Compound  Symmetry  System  Method  Remark  Result  experiment
AsCo₆MgP₃  P6̄m2, #187  Fe atom occupying a Co lattice site (4-fold site), 1-in-18 replacement  DFT (r2SCAN)  doubtful: the cells may be in different spin or electronic states, so their differences needn't come from the stated change  substitution energy 0.1 eV  -
ordered Zr₀.₅Ti₀.₅Te₂  P2/m, #10  Na atom occupying a Ti lattice site, 1-in-4 replacement  r2SCAN+SOC  -  density of states within about 0.4 eV of the Fermi level 0.370 states/eV per atom  -
GeI₃In  Cmcm, #63  neutral I monovacancy (site 2 of 2), 30-atom supercell  DFT-PBEsol  doubtful  net spin moment of the cell 0.317 μB; largest spin moment on one atom 0.031 μB  -
Ag₂O₄P  I4/mmm, #139  -  DFT-PBEsol  -  density of states within about 0.4 eV of the Fermi level 0.397 states/eV per atom  -
Y2O3  R-3c  -  MS1  -  volume 15 Å³/atom  Y2O3 (Ia-3): volume = 14.90 Å³/atom (295 K, diffraction)
ordered Sr₀.₅Ca₀.₅Si₂  P3̄m1, #164  (112̄0)-oriented surface, thickness t = 3.9 Å  DFT (r2SCAN)  -  ionization energy 3.9 eV  -
S₂Sc₃  R3̄c, #167  -  DFT-PBEsol  -  volume 19 Å³/atom  -
AuLa₅Sn₂  Pbam, #55  As atom occupying a Sn lattice site, 1-in-8 replacement  HSEsol  -  density of states within about 0.4 eV of the Fermi level 0.717 states/eV per atom  -